Calculations on the In0.0625Al0.875Ga0.0625N/AlxGa1−xN (x = 0.6875) interface, strained to AlN (0001) with HSE06+SOC (remark: this method failed a lab check: barrier for holes) yield a valence band step from Al0.6875Ga0.3125N to In0.0625Al0.875Ga0.0625N of -0.0492 eV.
Calculations on the Ge/In0.3125Al0.6875As0.75P0.25 interface, strained to Ge (110) with HSE06+SOC yield a valence band step from In0.3125Al0.6875As0.75P0.25 to Ge of 0.952 eV, a calculated band gap of Ge of 0.716 eV and a calculated band gap of In0.3125Al0.6875As0.75P0.25 of 1.73 eV.
With r2SCAN+rVV10, we obtain for zinc-blende indium arsenide a volume per atom of 28 Å³/atom. In experiments on it, the volume is 27.79 Å³/atom (diffraction).
With r2SCAN+rVV10 with HSE06 band edges, we obtain for a TiSi2(021) [Cmcm] contact on rhombohedral LaAlO3(11-20) (remark: this method failed a lab check: a barrier's change between two metals on one substrate) a Schottky barrier Φn of 1.13 eV and a Schottky barrier Φp of 4.11 eV.